Simulation summary

vacancy-ordered double perovskite ZrRb₂Cl₆, on the lattice of Rb2TiCl6 by PBEsol (remark: doubtful) -> harmonic mean of the directional hole effective masses 1.393 m0
Al₂GaN₃ (space group I4/mmm, #139), -0.75% biaxial strain in the (100) plane by LDA -> harmonic mean of the directional hole effective masses 0.707 m0, total energy per atom referenced to zero strain 1.988 meV atom⁻¹, half-trace of the in-plane stress tensor (compression negative) -5.066 GPa
rock-salt CaO (space group Fm-3m), +1.6% uniaxial strain along [111] by LDA -> harmonic mean of the directional hole effective masses 0.824 m0
CdCSe₃ (space group R3̄c, #167) by PBEsol (remark: doubtful: the gap is so narrow that the bands may be inverted) -> harmonic mean of the directional hole effective masses 0.722 m0
LiPN2 (space group I-42d), +2% uniaxial strain along [100], other dimensions held by PBE (remark: doubtful) -> harmonic mean of the directional hole effective masses 1.243 m0
3C-SiC (space group F-43m), +2.4% uniaxial strain along [110] by rSCAN -> harmonic mean of the directional hole effective masses 0.478 m0, total energy per atom referenced to zero strain 8.673 meV atom⁻¹, uniaxial normal stress (compression negative) 11.12 GPa [lab value: unstrained SiC (3C, F-43m): hole mass = 0.45 m_e]
BN (space group F-43m), -1% biaxial strain in the (001) plane by BLYP -> harmonic mean of the directional hole effective masses 0.539 m0, total energy per atom referenced to zero strain 3.621 meV atom⁻¹, half-trace of the in-plane stress tensor (compression negative) -8.978 GPa
K2CdCl4 (space group I4/mmm) by vdW-DF2 -> harmonic mean of the directional hole effective masses 2.323 m0, Hill-averaged shear modulus GH 7.19 GPa, VRH Young's modulus 19.45 GPa, C11 40.39 GPa, C12 8.86 GPa
cubic AlP by PBE -> harmonic mean of the directional hole effective masses 0.353 m0
ZnO, +2% biaxial strain in the (0001) plane, other dimensions held by r2SCAN -> harmonic mean of the directional hole effective masses 0.536 m0, total energy per atom referenced to zero strain 9.469 meV atom⁻¹, half-trace of the in-plane stress tensor (compression negative) 6.219 GPa [lab value: unstrained ZnO (wurtzite, P63mc): hole mass = 0.59 m_e (single value)]
SnO2 (space group P-3m1) by PBE+D3(BJ) -> harmonic mean of the directional hole effective masses 2.250 m0, Hill-averaged shear modulus GH 35.18 GPa, VRH Young's modulus 88.76 GPa, C11 285.7 GPa, C12 85.14 GPa, C13 13.99 GPa [lab value: SnO2 (P42/mnm): shear modulus = 101.7 GPa, Young's modulus = 233 GPa]
MgAl2O4 spinel (space group Fd-3m), -3% uniaxial strain along [001] by LAK (remark: doubtful) -> harmonic mean of the directional hole effective masses 2.715 m0
rhombohedral BaTiO3 (space group R3m), -3% uniaxial strain along [0001] by LDA -> harmonic mean of the directional hole effective masses 1.117 m0, total energy per atom referenced to zero strain 10.77 meV atom⁻¹, uniaxial normal stress (compression negative) -9.264 GPa
ordered Sc₀.₅In₀.₅N (space group I4̄2d, #122) by LDA -> harmonic mean of the directional hole effective masses 1.644 m0
NaSbF6 (space group Fm-3m), +1.5% uniaxial strain along [111] by LDA (remark: doubtful) -> harmonic mean of the directional hole effective masses 4.229 m0
scheelite-type CaSeO₄, on the lattice of CaMoO4 by PBEsol (remark: doubtful) -> harmonic mean of the directional hole effective masses 6.610 m0
HfSiC₂ (space group P3m1, #156) by LDA -> harmonic mean of the directional hole effective masses 0.790 m0
Na₂O (space group Fm3̄m, #225), at 15 GPa by WC (remark: doubtful) -> harmonic mean of the directional hole effective masses 5.569 m0
InP, +1.5% uniaxial strain along [001] by PBE -> harmonic mean of the directional hole effective masses 0.085 m0, total energy per atom referenced to zero strain 1.043 meV atom⁻¹, uniaxial normal stress (compression negative) 0.857 GPa [lab value: unstrained InP (F-43m): hole mass = 0.64 m_e]
Al₂GaInP₄ (space group P4̄2m, #111) by LDA -> harmonic mean of the directional hole effective masses 0.275 m0
wurtzite ZnS by vdW-DF-cx -> harmonic mean of the directional hole effective masses 0.430 m0 [lab value: hole mass = 0.49 m_e (in the basal plane, top)]
ordered AlP₀.₅As₀.₅ (space group P4̄m2, #115), +2% biaxial strain in the (001) plane by PBE+D3(BJ) -> harmonic mean of the directional hole effective masses 0.282 m0, total energy per atom referenced to zero strain 6.056 meV atom⁻¹, half-trace of the in-plane stress tensor (compression negative) 2.220 GPa
rock-salt BaSe, -1.5% uniaxial strain along [110] by TASK -> harmonic mean of the directional hole effective masses 0.615 m0
CdBeSSe (space group P3m1, #156), -2.25% biaxial strain in the (0001) plane, other dimensions held by PBEsol -> harmonic mean of the directional hole effective masses 0.331 m0, total energy per atom referenced to zero strain 8.578 meV atom⁻¹, half-trace of the in-plane stress tensor (compression negative) -3.133 GPa